Calculated properties

At the r2SCAN+D3(BJ) level, VS2H (R3m) shows a hole effective mass (harmonic mean over directions) of 2.357 mₑ.
At the MACE-MPA-0 (machine-learned potential) level, SrTiNiAs2 (F222) shows a bulk modulus B of 58 GPa.
According to SCAN, BaIrGe (P4/nmm, tetragonal) (remark: doubtful: it includes the strain energy of another functional's geometry) has a formation energy of -0.70 eV/atom.
At the LDA level, BaLuLiTe3 (P2_1/m, monoclinic) shows a calculated electronic band gap of 0.82 eV.
According to LAK, Ir7Al (Fm-3m, cubic) has a density of states N(E) averaged over approximately E_F ± 0.2 eV of 0.676 states/eV per atom.
At the PET-OMat-S (machine-learned potential) level, Nb4C3P (R-3m, rhombohedral) shows a bulk modulus B of 235 GPa.
According to r2SCAN, TiZnMg2 (P4/mmm, tetragonal) has a V/N of 17.8 Å³/atom.
At the PBEsol level, Cu3Sn (P6_3/mmc, hexagonal) (+2.4% biaxial strain in the (11-20) plane) shows a 589 nm reflectivity of 66.62 %, a refractive index at 193 nm of 1.079 and an extinction coefficient κ (λ = 193 nm) of 2.104.
According to MACE-MPA-0+D3(BJ) (machine-learned potential), AsCl5 (P6_3/mmc, hexagonal) has a formation energy of -0.69 eV/atom.
According to mBEEF, SnSi6C3 (R3m) has a density of states N(E) averaged over approximately E_F ± 0.2 eV of 0.161 states/eV per atom.
According to LDA, Ti2MnRh2CoAl2 (P-4m2, tetragonal) (remark: doubtful: it includes the strain energy of another functional's geometry) has a formation energy of -0.79 eV/atom.
At the LDA level, O (Cmcm, orthorhombic) shows a calculated electronic band gap of 1.32 eV.
According to r2SCAN, ordered In0.5Sc0.5BN2 (P3m1, trigonal) has a calculated electronic band gap of 1.55 eV.
According to HSE06, Ba2IrO4 (I4/mmm, tetragonal) (+0.8% biaxial strain in the (100) plane) has a calculated electronic band gap of 0.00 eV. Experiment gives Ba2IrO4 (I4/mmm) a band gap of 0.11 eV (film, 295 K, optical absorption edge).
At the vdW-DF-cx level, C8H2Cl4O4 (C2/m, monoclinic) (remark: doubtful) shows a hole effective mass (harmonic mean over directions) of 4.466 mₑ.
According to r2SCAN, MgPt4PdSb (P4/mmm, tetragonal) (+0.75% biaxial strain in the (001) plane) has a density of states N(E) averaged over approximately E_F ± 0.2 eV of 0.361 states/eV per atom, a total energy per atom referenced to zero strain of 1.304 meV per atom and a half-trace of the in-plane stress tensor (compression negative) of 1.648 GPa.
At the PBEsol level, NiAgCu6 (P2/m, monoclinic) (at 5 GPa) shows a density of states N(E) averaged over approximately E_F ± 0.2 eV of 0.359 states/eV per atom.
According to M11-L, ordered CdS0.4Se0.6 (I4/mmm, tetragonal) (-1.2% uniaxial strain along [001]) has a calculated electronic band gap of 1.10 eV.
At the LDA level, Mn6C (P-31m, trigonal) shows a V/N of 9.5 Å³/atom.
According to HSEsol, TiSOCl6 (P-1, triclinic) (-3% biaxial strain in the (001) plane) has a calculated electronic band gap of 3.52 eV.
At the rVV10 level, C6H12AgN2O8 (P-1, triclinic) (+2.4% biaxial strain in the (001) plane) shows a V/N of 9.4 Å³/atom.
At the r2SCAN level, an isolated sheet of GaB3N2P2 (+1% uniaxial strain in its plane, at right angles to a shortest lattice vector) (remark: doubtful) shows an electron affinity of 3.42 eV.
At the TASK level, N (Immm, orthorhombic) (at 1.5 GPa) shows a strong-absorption edge at α = 10 × 10⁴ cm⁻¹ of 9.069 eV, a 589 nm reflectivity of 2.866 %, a refractive index at 589 nm of 1.408, an extinction coefficient κ (λ = 589 nm) of 0.000, a refractive index at 193 nm of 1.516 and an extinction coefficient κ (λ = 193 nm) of 0.000. Experimentally, N2 (solid) at ambient pressure has a refractive index of 1.22 (4 K).
According to MACE-MPA-0 (machine-learned potential), MnIr2In4 (R-3m, rhombohedral) (remark: not the ground state) has a V/N of 19.4 Å³/atom.
At the LDA level, PbSiO3 (Pmmn, orthorhombic) (on the lattice of PbCO3) (remark: doubtful) shows an electron effective mass m* of 0.84 mₑ.
At the vdW-DF2 level, ordered Na0.5Li0.5GeCl3 (R3, rhombohedral) shows a hole effective mass (harmonic mean over directions) of 0.951 mₑ.
At the GW (G₀W₀@HSE06) level, ordered Ga0.25Al0.75P (Amm2, orthorhombic) shows a calculated electronic band gap of 2.58 eV.
At the HSE06 level, YAgSSe (P2_1, monoclinic) shows a cell parameter a of 4.180 Å, a unit-cell parameter b of 6.660 Å, a lattice constant c of 6.663 Å, a theoretical density of 5.512 g/cm³, an average nearest-neighbor distance of 2.666 Å and a conventional-cell β of 91.12 deg.
According to r2SCAN, Cs2SiAsP (Ima2) has a formation energy of -0.61 eV/atom.
According to PET-OMat-S (machine-learned potential), Cu3Co4Ru (Cm) has a formation energy of 0.19 eV/atom.
According to PBEsol, ordered Sb2S0.5Se2.5 (C2/m, monoclinic) (-3.6% biaxial strain in the (001) plane) has a density of states N(E) averaged over approximately E_F ± 0.2 eV of 0.262 states/eV per atom, a total energy per atom referenced to zero strain of 15.85 meV per atom and a half-trace of the in-plane stress tensor (compression negative) of -2.312 GPa.
According to vdW-DF, KRuO3 (P21/c) (+1% biaxial strain in the (001) plane) (remark: doubtful: the k-mesh, or the interpolation on it, may be too coarse) has a largest atomic spin magnetic moment of 0.149 Bohr magnetons.